Simulation summary

Within DFT (PBEsol), CuPt-ordered InAs0.5Sb0.5 ((11-20) plane strained biaxially by -1.6%) is found to have a total energy per atom referenced to zero strain of 4.603 meV atom⁻¹ and a ⟨σ∥⟩ (tension positive) of -1.480 GPa.
Ni2AlAsO6 (space group Cmcm) was studied in PBE+U, where its net magnetic moment μ equals 0.00 μ_B/atom.
Within PET-OMat-S (machine-learned potential), monoclinic hafnium oxide ((100) plane strained biaxially by -1.5%) is found to have a total energy per atom referenced to zero strain of 6.943 meV atom⁻¹ and a ⟨σ∥⟩ (tension positive) of -6.450 GPa.
ordered W0.5Mo0.5Te2 (space group P-6m2, no. 187) ((0001) plane strained biaxially by -1.6%) was studied in rev-vdW-DF2, where its ⟨σ∥⟩ (tension positive) equals -2.579 GPa.
Experiment gives unstrained CoCs3Br5 (I4/mcm) a volume of 37.39 Å³/atom (diffraction). Within DFT (PBE), CoCs3Br5 (space group I4/mcm, no. 140) ((001) plane strained biaxially by -2%) is found to have an average volume per atom of 40.7 A^3/atom.
Within DFT-LDA, ordered MnSe0.5Te0.5 (space group P-6m2, no. 187) ((11-20) plane strained biaxially by -0.5%) is found to have a net magnetic moment μ of 0.00 μ_B/atom.
VCu2KSe4 (space group Ama2, no. 40) ((100) plane strained biaxially by -1%) was studied in DFT (PBE), where its conduction-band effective mass equals 2.72 m0.
LiMgF3 (space group Pm-3m) was studied in DFT (PBE), where its ρ equals 3.056 g/cm³, its mean NN distance equals 1.967 Å, its cell length a equals 3.633 Å and its avg. NN distance at the Mg site (12 neighbors) equals 2.569 Å.